Simulation summary

1. half-Heusler LuPtBi [F-43m]: RPBE volume 25.5 Å³ per atom
2. La-Al compound LaAl [Cmcm]: revPBE volume 27.1 Å³ per atom
3. Tm2S3 [Ia-3]: r²SCAN0 volume 24.2 Å³ per atom; vs observed: volume 24.35 Å³/atom (diffraction)
4. spinel MnV2O4: r²SCANh volume 10.9 Å³ per atom; vs observed: volume 11.04 Å³/atom (diffraction)
5. La2O2(SO4) [C2/c]: rev-vdW-DF2 volume 13.7 Å³ per atom
6. lanthanum silver antimonide (LaAgSb2) [P4/nmm]: r²SCAN+rVV10, at 300 K with vibrations volume 26.8 Å³ per atom
7. livingstonite (HgSb4S8): vdW-DF3-opt2 volume 23.8 Å³ per atom; vs observed: volume 24.64 Å³/atom (diffraction)
8. GdSi [Pnma]: HSE06+D3 volume 21.1 Å³ per atom; vs observed: volume 22.12 Å³/atom (diffraction)